Computed values

Pb2SnSe2Te(010) (Imm2) (film thickness 12.4 Å) was studied in HSE06@PBE, where its ionization energy equals 4.37 eV. SnGe(11-20) (P3m1) (hydrogen-terminated film, 6.5 Å thick) was studied in DFT (PBEsol), where its ionization energy equals 4.63 eV. Within revPBE+D3(BJ), InAlSb2(110) (I-42d) (film thickness 4.5 Å) is found to have an ionization energy of 4.71 eV. Within DFT (PBEsol), the (11-20) surface of w-BN (P63mc) (7.7 Å film) is found to have an ionization energy of 6.68 eV. Within DFT (PBE), the (110) surface of zinc-blende SnC (F-43m) (3.6 Å film, hydrogen-capped) is found to have an ionization energy of 5.02 eV. Within optB88-vdW, a freestanding sheet of PtPBr (P3m1) (3 ML) (remark: doubtful) is found to have an ionization energy of 5.37 eV. A freestanding sheet of W2Se3S (Cm) (2 ML) was studied in r2SCAN meta-GGA (remark: doubtful), where its ionization energy equals 5.45 eV. HfTiO4(010) (P21212) (film thickness 10.1 Å) was studied in DFT (PBEsol), where its ionization energy equals 6.79 eV. InGaAlAs3(11-20) (P3m1) (film thickness 8.3 Å) was studied in DFT (PBE), where its ionization energy equals 5.08 eV. A (110)-oriented film of CdTe (slab thickness of about 9 Å) was studied in DFT (PBE), where its ionization energy equals 5.18 eV. A sheet of WS2 (P63/mmc) (3 layers) was studied in HSE06@PBE, where its ionization energy equals 5.33 eV. In the lab, WS2 (R3m) shows an ionisation energy of 5.74 eV (film, 1 layer). Within vdW-DF-cx, a freestanding sheet of InTaS2Se2 (Pm) (2 ML) (remark: doubtful) is found to have an ionization energy of 5.78 eV. Within r2SCAN+D3(BJ), zinc-blende CuCl(110) (F-43m) (film thickness 7.5 Å) is found to have an ionization energy of 5.41 eV. Within DFT (PBEsol), SnGeSeTe(11-20) (R3m) (film thickness 6.3 Å) is found to have an ionization energy of 4.54 eV. Within DFT (PBEsol), orthorhombic ZnGeN2(100) (film thickness 5.4 Å) is found to have an ionization energy of 5.73 eV. Within HSE06@PBE, a freestanding sheet of 3R-MoSe2 (1L) is found to have an ionization energy of 5.44 eV.